First-principles data

LaKO₂ [R3̄m], 2.5 GPa by AM05 => volume 17.8 Å³/atom; vs experiment: LaKO2 (R-3m) at ambient pressure: volume 18.49 Å³/atom (diffraction)
LaPdSn [P-62m], +1.5% uniaxial strain along [11-20] by CHGNet 0.3.0 (machine-learned potential) => volume 24.7 Å³/atom
β-HgS, (001) biaxial strain, ε = +2% by PET-OMAD-S+D3(BJ) (machine-learned potential) => volume 24.7 Å³/atom; vs experiment: unstrained HgS (F-43m): volume 25.05 Å³/atom (diffraction)
AgPdSc₂ [Fm3̄m] by DFT-PBEsol => volume 18.3 Å³/atom
PtTiSi [F4̄3m] by MS1 => volume 16.8 Å³/atom
Zn₂PdTa₂Zr [I4mm] by vdW-DF2 => volume 18.4 Å³/atom
Na5PS [P4/mmm] by SCAN => volume 21.4 Å³/atom
B11 CuTi by optB88-vdW => volume 14.3 Å³/atom; vs experiment: volume 14.22 Å³/atom (diffraction)
ZrPd5 [Cmmm] by EAM (force field) => volume 16.3 Å³/atom
AlBP₂ [P4̄m2] by DFT (LDA) => volume 15.4 Å³/atom
SrAsH [P21/m], -0.8% biaxial strain in the (010) plane by rVV10+SOC => volume 22.3 Å³/atom
WVNbTi [F4̄3m], 4.5 GPa by DFT (LDA) => volume 14.7 Å³/atom
Nb₂CuS₅O [P1] by HSE12s => volume 21.5 Å³/atom
TiSc₂SrO₆ [P3̄m1] by DFT-r2SCAN => volume 13.1 Å³/atom
Au₅Ba [P6/mmm] by r2SCAN+D3(BJ)-ATM => volume 22.0 Å³/atom; vs experiment: volume 21.23 Å³/atom (diffraction)
Ni₄Mn₃Co [P4/mmm], uniaxially strained by +2.4% along [110] by MEAM (force field) (remark: not the ground state) => volume 11.6 Å³/atom
ordered HgSn₀.₅Si₀.₅As₂ [I4̄], (001) biaxial strain, ε = +2% by DFT (LDA) => volume 25.8 Å³/atom
TaCoGe [P4/nmm], +1.5% uniaxial strain along [001] by HISS => volume 13.7 Å³/atom
HgZn₂AgMg₂ [C2/m] by PET-MAD-S 1.6 (machine-learned potential) => volume 18.0 Å³/atom
WV [Fd3̄m], (111) biaxial strain, ε = +0.75% by PET-OMat-S (machine-learned potential) => volume 14.9 Å³/atom
Ni₅Co [P6̄2m] by EAM (force field) => volume 11.0 Å³/atom
BaCaPd [P21/m] by vdW-DF3-opt2 => volume 35.8 Å³/atom
BaSrCaAs2 [Cmc21] by DFT-r2SCAN => volume 33.8 Å³/atom
Sr3S2Te [P-3m1] by DFT-r2SCAN => volume 30.8 Å³/atom
AlB₂ [P6/mmm], uniaxially strained by +1% along [0001] by DFT-HSE06 => volume 8.5 Å³/atom
ordered GaSe₀.₅S₀.₅ [P3m1], uniaxially strained by +1.5% along [11̄00] by DFT (LDA) => volume 22.3 Å³/atom
VSc₃O₄Br₄ [Fmm2] by rVV10 => volume 20.0 Å³/atom
ZrAu4Zn3 [P4/mmm] by r2SCAN+SOC => volume 16.7 Å³/atom
ScTaO4 [P21/c] by PET-OMAD-S (machine-learned potential) => volume 11.8 Å³/atom
Ag₅Pd [Cmmm], (100) biaxial strain, ε = +2.4% by DFT-PBEsol => volume 16.4 Å³/atom
Ni₂Nb [Immm], (001) biaxial strain, ε = +3.6% by DFT-PBEsol => volume 13.2 Å³/atom
InAlPBi [P222₁] by DFT-PBEsol => volume 28.2 Å³/atom